| formula | space group | system | functional | remark | result | measured |
|---|---|---|---|---|---|---|
| calcium metavanadate (CaV₂O₆) | #12 | - | DFT-HSE06 | - | calculated lowest direct band-gap energy E_dir 4.680 eV | - |
| CdAu₂GeTe₄ | #121 | in the unit cell of Au₂CdSiTe₄ | DFT-HSE06 | - | calculated energy band gap 0.0 eV | - |
| W₆B₃C | #38 | - | DFT-PBEsol | without LO-TO splitting | highest Γ-point phonon frequency 586 1/cm | - |
| silver (Ag) | - | - | SCC-DFTB (tight binding) | - | volume per atom 19 Å3/atom | volume = 16.87 Å³/atom (diffraction) |
| Li5Pd | P-62m | - | optB88-vdW | without LO-TO splitting | highest Γ-point phonon frequency 442 1/cm | - |
| Al₅PAs₂Sb₂ | #44 | - | PET-OMat-S (machine-learned potential) | - | volume per atom 25 Å3/atom | - |
| GaCuPdBa | #160 | under biaxial strain of -1.5% in the (0001) plane | r2SCAN+SOC | - | DOS within ~0.2 eV of E_F 0.592 states/eV per atom; avg. Fermi velocity v_F 5.410 10⁵ m/s; mean in-plane stress σ_∥ (positive = tensile) -2.277 GPa | - |
| Rh₂TaB₄ | #71 | +1.5% [001] uniaxial strain | optB88-vdW | - | DOS within ~0.2 eV of E_F 0.245 states/eV per atom; strain-induced change in total energy 2.599 meV atom⁻¹; σ_uniaxial (tensile > 0) 5.799 GPa | - |
| RhZr₂Mg | #99 | 4.5 GPa | HISS | - | DOS within ~0.2 eV of E_F 0.364 states/eV per atom; avg. Fermi velocity v_F 4.966 10⁵ m/s | - |
| TiBe₅ | #191 | in the unit cell of Be₅Zr | rMS-RPBEl | - | DOS within ~0.2 eV of E_F 0.346 states/eV per atom | - |
| BiAgO₂ | #11 | - | DFT-PBEsol | - | energy relative to the C2/m phase -38.99 meV atom⁻¹ | - |
| Pt4AgTiCu4 | Pmmm | - | DFT-r2SCAN | - | DOS within ~0.2 eV of E_F 0.481 states/eV per atom | - |